DFT results

Q: What does PBEsol+D3 give for monoclinic Bi6 S1 Sb4 Se1 (C2/m)?
A: The density of states within about 0.4 eV of the Fermi level is 0.487 states/eV per atom.

Task: estimate the r2SCAN result for tetragonal KBH₄.
Answer: volume 12 Å³ per atom
Experiment gives it a volume of 12.01 Å³/atom (diffraction).

Task: estimate the HSE06 result for a substitutional Sb impurity at the S site (Sb_S) in rhombohedral In2 S3 (R3̄c) (substituted fraction x = 1/24).
Answer: lattice constant a 6.649 Å, lattice constant c 17.70 Å, mean distance from the doped site to its 4 nearest neighbours 2.841 Å and change in volume per atom 2.044 %

Task: estimate the PBEsol result for the (110) surface of tetragonal Cu2 Pt3 (P4/m) (slab thickness = 12.9 Å).
Answer: surface energy 2.2 J/m²

Q: What does r2SCAN give for the (010) surface of Ga2AlP2Sb (Cm) (8.0 Å film)?
A: The surface energy is 0.7 J/m².

Task: estimate the WC result for a neutral F interstitial in Rb2CrF5 (P4/mmm) (32-atom cell) (remark: doubtful).
Answer: net spin moment of the cell 0.000 μB and largest spin moment on one atom 2.451 μB

Task: estimate the PBEsol+DMFT result for the (001) surface of LuVO₃ perovskite (slab thickness = 5.1 Å).
Answer: largest lasting moment of a d shell in the paramagnet 1.909 μB and largest instantaneous moment of a d shell 2.134 μB

Task: estimate the HISS result for a neutral As vacancy in Y10Sn3As3 (P-62m) (32-atom cell).
Answer: density of states within about 0.4 eV of the Fermi level 0.591 states/eV per atom